Calculated properties

hcp Re [P6<sub>3</sub>/mmc] by RPBE -> lattice constant a 2.784 Å, lattice constant c 4.501 Å; vs measured: a = 2.761, c = 4.458 Å (hcp, 293 K)
Ni-Zr-Sn compound Ni<sub>2</sub>ZrSn [Fm-3m] by r²SCAN+D4 -> lattice constant a 6.249 Å; vs measured: a = 6.266 Å (diffraction)
zinc blende AlP by vdW-DF3-opt2 -> calculated band gap 1.58 eV; vs measured: band gap = 2.45 eV (zincblende, 298 K, indirect)
Tl3AsS4 [Pnma] by BLYP (remark: it relaxed far from the starting structure) -> lattice constant a 10.165 Å, lattice constant b 11.786 Å, lattice constant c 9.610 Å; vs measured: a = 8.894, b = 10.855, c = 9.079 Å (diffraction, on the paper's own axes)
rhodium antimonide (RhSb<sub>3</sub>) [Im-3] by PET-OMat, Reuss's bound at 300 K, on a structure that the potential relaxed and DFT didn't -> bulk modulus 87 GPa; vs measured: bulk modulus = 95 GPa (skutterudite)
cubic BaZrO<sub>3</sub> by B3LYP -> volume 15.2 Å³/atom; vs measured: volume = 14.73 Å³/atom (diffraction)
NiNb2O6 [Pbcn] by optB88-vdW -> spin moment of Ni 1.52 μB
strontianite (SrCO<sub>3</sub>) by optB86b-vdW -> formation energy -2.44 eV/atom; vs measured: formation enthalpy = -1220.1 kJ/mol (298 K)
Sr<sub>4</sub>V<sub>2</sub>O<sub>4</sub>(Se<sub>2</sub>O<sub>5</sub>)(SeO<sub>3</sub>)<sub>4</sub> [Fdd2] by optB88-vdW -> lattice constant a 12.208 Å, lattice constant b 25.125 Å, lattice constant c 12.814 Å; vs measured: a = 12.158, b = 25.161, c = 12.859 Å (296 K, diffraction, on the paper's own axes)
trirutile-type MgTa<sub>2</sub>O<sub>6</sub> by DFT (PBEsol) -> static dielectric constant 32.0; vs measured: static permittivity = 28 (ceramic, 298 K)
rutile NiF<sub>2</sub> [P4<sub>2</sub>/mnm] by BEEF-vdW -> volume 11.9 Å³/atom; vs measured: volume = 11.11 Å³/atom (diffraction)
Heusler Co<sub>2</sub>MnSi [Fm-3m] by PBE0 -> net magnetic moment 1.25 μB/atom; vs measured: saturation moment per atom = 1.225 μB